DFT results

With MACE-MPA-0 (machine-learned potential), we obtain for the (311) surface of Co (space group Fm-3m) (10.4 Å film) a surface energy σ of 2.7 J/m^2. Experimentally, Co (Fm-3m) has a mean surface energy of 1.95 J/m² (solid-vapour, near melting point). With DFT-PBE, we obtain for a neutral H interstitial in SnSi11 (space group R3) (24-atom cell, Si-rich) (remark: doubtful: it includes the strain energy of another functional's geometry) a formation energy of 1.4 eV. With PET-OMAD-S (machine-learned potential), we obtain for Al4Sb3P (space group P-43m) a V/N of 27 Å³ per atom. Calculations on a sheet of PbSe (space group Cmcm) (3 layers) with GLLB-SC yield a calculated energy gap of 1.9 eV. As measured, bulk PbSe (phase not stated) has a band gap of 0.26 eV (300 K, thermal band gap). With optB86b-vdW, we obtain for substitutional Ga on the Hf site (Ga_Hf) in Mg2GeHfO6 (space group R3) (1 in every 4 substituted) a total spin moment per cell of 0.999 μ_B and a largest on-site spin moment of 0.086 μ_B. With DFT-PBE, we obtain for a neutral Ni-on-Si antisite (Ni_Si) in CoNi3Si8 (space group Fmmm) (24-atom supercell) a N(E) within ~0.4 eV of E_F of 0.308 states/eV per atom. With DFT-PBE, we obtain for HfSnO4 (space group Cmmm) a V/N of 13 Å³ per atom. With DFT (LDA), we obtain for a neutral Nb-on-S antisite (Nb_S) (next to 2 Mo and 1 W) in NbW2MoS8 (space group Pmm2) (24-atom supercell) (remark: doubtful) a N(E) within ~0.4 eV of E_F of 0.282 states/eV per atom. With SevenNet-0 (machine-learned potential), we obtain for Cd2SeS (space group P-4m2) a G_H of 14.00 GPa, a VRH Young's modulus of 38.23 GPa and an energy of mixing ΔE_mix (reference states: CdS and CdSe, both in space group F-43m) of 3.215 meV atom⁻¹. With DFT-PBEsol, we obtain for the HfTiSi4(110) surface (space group F222) (6.3 Å thick layer) (remark: doubtful: the gap is so narrow that the bands may be crossed or inverted) a calculated energy gap of 0.0 eV. With DFT-PBEsol, we obtain for the O'3-NaNiO2(100) surface (space group C2/m) (10.1 Å thick layer) a surface energy σ of 1.0 J/m^2. With DFT-PBE, we obtain for a neutral Hg vacancy in HgZnS2 (space group P3m1) (36-atom cell, from the pure elements) a formation energy of 2.2 eV. Calculations on HfZrS3Se (space group Pm) with rev-vdW-DF2 yield a direction-averaged hole mass m_h (harmonic mean) of 0.597 m0. With PET-OMat-S (machine-learned potential), we obtain for a neutral Zn-site vacancy (V_Zn) (site 1 of 2) in CdZn2S3 (space group P3m1) (24-atom supercell, referenced to the pure elements) a formation energy of 4.0 eV. Calculations on the TiSnO4(100) surface (space group I-4m2) (3.9 Å thick layer) with DFT-PBE yield an electron affinity χ of 4.9 eV. Calculations on substitutional Si on the Ga site (Si_Ga) (site 2 of 6) in Ga6As5Bi (space group Cm) (1 in every 18 substituted) with vdW-DF (remark: doubtful: it includes the strain energy of another functional's geometry) yield a substitutional energy of 1.0 eV. Calculations on the w-BN(11-20) surface (7.6 Å thick layer) with DFT-PBEsol yield a calculated energy gap of 3.9 eV. Experimentally, bulk BN (hexagonal, P63/mmc) has a band gap of 6.4 eV (approximate). With DFT-PBEsol, we obtain for a neutral Ti-site vacancy (V_Ti) (site 1 of 2) in HfTi3O8 (space group Immm) (36-atom supercell) an average outward movement of the atoms coordinating the defect site of 0.180 Å and a largest host-atom relaxation distance of 0.298 Å. Calculations on a neutral S-on-W antisite (S_W) in MoWSSe3 (space group P3m1) (24-atom supercell) with r2SCAN+rVV10 (remark: doubtful: the moment doesn't fit the electron count, so bands are partly filled on this k-mesh) yield a total spin moment per cell of 0.875 μ_B and a largest on-site spin moment of 0.119 μ_B. With DFT-PBE, we obtain for a neutral Ag-site vacancy (V_Ag) (10-fold site) in BaAg4Sb2 (space group R-3m) (28-atom supercell, referenced to the pure elements) (remark: doubtful: it includes the strain energy of another functional's geometry) a formation energy of 0.3 eV. With DFT-PBEsol, we obtain for the (100) surface of cubic GeTe (space group Fm-3m) (12.0 Å film) an ionization potential (IP) of 4.2 eV. With DFT-r2SCAN, we obtain for the Co4HfZrSi4(010) surface (space group C2/m) (7.4 Å thick layer) a N(E) within ~0.2 eV of E_F of 0.907 states/eV per atom. Calculations on the Fe2Ni3(001) surface (space group Immm) (6.3 Å thick layer) with DFT-PBE yield an average nearest-neighbor distance of 2.443 Å, a z_max − z_min of the slab's atomic positions of 4.891 Å and a minimum nearest-neighbour distance of 2.443 Å. With SevenNet-0 (machine-learned potential), we obtain for AgCd (space group Pm-3m) a V/N of 20 Å³ per atom. Measurements on it find a volume of 18.46 Å³/atom (diffraction).